Simulation summary

intermetallic Zn3Al5 (P-1) by r²SCAN → σ_abs/V for a small spherical nanoparticle in water at λ = 400–700 nm 3.2 μm²/μm³, σ_abs/V for a small spherical nanoparticle in water at λ = 700–1350 nm 0.94 μm²/μm³
Cr9(PO4)8 (P-1) by r2SCAN+U → chromium 3d occupation number per atom 4.1, mean energy of the filled chromium 3d states measured from the Fermi level -3.31 eV, phosphorus 3p occupation number per atom 1.0, mean energy of the filled phosphorus 3p states measured from the Fermi level -7.51 eV, oxygen 2p occupation number per atom 5.0, mean energy of the filled oxygen 2p states measured from the Fermi level -5.39 eV
Pt4Ge2Bi3 (C2/m) by r²SCAN → Fermi-level DOS projected onto Pt 5d orbitals (per eV per Pt atom) 0.20, Fermi-level DOS projected onto Ge 4s orbitals (per eV per Ge atom) 0.058, Fermi-level DOS projected onto Ge 4p orbitals (per eV per Ge atom) 0.31, Fermi-level DOS projected onto Bi 6s orbitals (per eV per Bi atom) 0.034, Fermi-level DOS projected onto Bi 6p orbitals (per eV per Bi atom) 0.37
CuNbN2 (copper niobium nitride) (R-3m) by r²SCAN → ⟨V_Bader⟩(Cu) 14.9 Å^3, ⟨V_Bader⟩(Nb) 9.8 Å^3, ⟨V_Bader⟩(N) 12.4 Å^3
La3ScSe6 (lanthanum scandium selenide) (Pnnm) by r2SCAN+rVV10 → lanthanum 5d occupation number per atom 1.8, lanthanum 4f occupation number per atom 0.2, centre of gravity of the occupied La 4f states with respect to the top of the valence band -1.71 eV, scandium 3d occupation number per atom 1.6, selenium 4p occupation number per atom 4.7, centre of gravity of the occupied Se 4p states with respect to the top of the valence band -2.34 eV
Hf4TiN5 (hafnium titanium nitride) (I4/m) by r²SCAN → elastic modulus c16 43.6 GPa
BaNH (Cmcm) by r²SCAN → E above hull 0.0 meV per atom, crystal binding energy relative to isolated atoms 3.80 eV atom⁻¹, density ρ 4.63 g cm⁻³
C7H11NO3S (Cc) by r2SCAN+rVV10 → electron band mass 1.60 mₑ
Sb3AsS6 (Cmc21) by r2SCAN+rVV10 → band gap pressure coefficient -10.6 meV/GPa, calculated derivative of the band gap with respect to ln V 0.16 eV, calculated volume deformation potential of the minimum direct band gap -0.16 eV, modulus of hydrostatic compression 14.8 GPa
V6O11 (vanadium oxide) (Cmcm) by r2SCAN+U → V/N 11.0 Å3/atom; vs expt.: V6O11 (P-1): volume = 10.00 Å³/atom (diffraction)
Sc2TiGaN (scandium titanium gallium nitride) (P4/mmm) by r²SCAN → lightness (L*) 77, a* -3, CIELAB b* -1, CIELAB chroma 3
Ra4Mn3AmO12 (radium manganese americium oxide) (R-3m) by r2SCAN+U → oxygen 2p occupation number per atom 5.0, centre of gravity of the occupied O 2p states with respect to the top of the valence band -2.58 eV
TiPd9Bi2 (P4/mmm) by r²SCAN → elastic modulus c11 202 GPa, elastic modulus c12 133 GPa, elastic modulus c13 127 GPa, elastic modulus c33 188 GPa, elastic modulus c44 40.8 GPa, elastic modulus c66 60.9 GPa
intermetallic NbRh (Pmma) by r²SCAN → position of the reflectivity dip 460 nm, reflectivity at the dip 54 %
Ba2Ag4Sn3Ge (barium silver tin germanide) (P-4m2) by r²SCAN → ε′(633 nm) -5.2, imaginary permittivity ε″ at 633 nm 7.9
Pb2ZnF6 (lead zinc fluoride) (P42/ncm) by r²SCAN → lead 6s occupation number per atom 1.9, centre of gravity of the occupied Pb 6s states with respect to the top of the valence band -4.80 eV, lead 6p occupation number per atom 0.7, centre of gravity of the occupied Pb 6p states with respect to the top of the valence band -3.58 eV, zinc 3d occupation number per atom 10, centre of gravity of the occupied Zn 3d states with respect to the top of the valence band -3.17 eV
intermetallic Ti5Ir4Ga (P4/mmm) by r²SCAN → average interband ε₂ between 800 and 2500 nm 41
SrLaON (P4/mmm) by r2SCAN shifted to the HSE06 gap → ordinary-ray index of refraction at a wavelength of 589 nm 2.72, refractive index for 589 nm light polarised parallel to the c-axis 2.24
C4H20Cl4CoN2O4 (P-1) by r2SCAN+U+rVV10 → effective density of states at the valence band edge at 300 K 5.3e+20 cm^-3, energy offset ΔE to the next same-spin valence band 0.00 eV, separation of the valence-band edges of the two spin channels 0.02 eV
LiMg2NpO6 (lithium magnesium neptunium oxide) (R3) by r2SCAN+SOC → r²SCAN bandgap including SOC 1.05 eV
FrCuUS3 (francium copper uranium sulfide) (Cmcm) by r2SCAN+rVV10 → V/N 26.8 Å3/atom
BaAgCuS2 (Cmme) by r²SCAN → ⟨V_Bader⟩(Ag) 18.8 Å^3, ⟨V_Bader⟩(Ba) 25.9 Å^3, ⟨V_Bader⟩(Cu) 15.3 Å^3, ⟨V_Bader⟩(S) 25.1 Å^3
Ag2Ga2Te3S (C2) by r2SCAN+rVV10 → bulk-to-shear modulus ratio 2.88, longitudinal elastic wave velocity (vl) 3.53 km/s, transverse wave speed cT 1.72 km/s, average sound speed v_avg 1.93 km/s, ΘD 190 K, κph,min 0.42 W/mK
BaBeNpS4 (P21/m) by r²SCAN → local magnetic moment on Np 2.93 μB
BaV2O4(SeO3)2·H2O (P21/c) by r²SCAN → energy offset between the first and second valence bands 0.00 eV
Rb2AmCl5 (rubidium americium chloride) (Pnma) by r2SCAN+rVV10 → E above hull 0.0 meV per atom, crystal binding energy relative to isolated atoms 3.77 eV atom⁻¹, density ρ 4.25 g cm⁻³, SOC-corrected formation energy -2.432 eV atom⁻¹
BaGe3Se4 (Pm) by r2SCAN+rVV10 → shear modulus μ 20.6 GPa, elastic modulus 51.3 GPa, Poisson's ratio (μ) 0.24, density ρ 5.30 g cm⁻³, modulus of hydrostatic compression 33.0 GPa, universal anisotropy index A^U 0.79
CsBiO2 (C2/c) by r2SCAN shifted to the HSE06 gap → refractive index extrapolated to infinite wavelength 1.94, ion-clamped dielectric constant 3.78, n(589 nm) 2.01, long-wavelength birefringence 0.154, optical anisotropy Δn (589 nm) 0.180, νd 20
Sr2PdP2 (strontium palladium phosphide) (C2/m) by r²SCAN → ⟨V_Bader⟩(Sr) 19.2 Å^3, ⟨V_Bader⟩(Pd) 23.4 Å^3, ⟨V_Bader⟩(P) 28.6 Å^3
intermetallic VCrRuGa (F-43m) by r²SCAN → vanadium 3d occupation number per atom 3.8, mean energy of the filled vanadium 3d states measured from the Fermi level -2.39 eV, chromium 3d occupation number per atom 5.1, mean energy of the filled chromium 3d states measured from the Fermi level -2.42 eV, ruthenium 4d occupation number per atom 7.4, mean energy of the filled ruthenium 4d states measured from the Fermi level -3.06 eV
intermetallic In4Sn4Bi3 (P-1) by r2SCAN+rVV10 → ρλ product along the least favorable axis 11.5 ×10⁻¹⁶ Ω m²
intermetallic PrRe2 (P63/mmc) by r²SCAN → Fermi-level DOS projected onto Pr 5d orbitals (per eV per Pr atom) 0.33, Fermi-level DOS projected onto Re 5d orbitals (per eV per Re atom) 0.85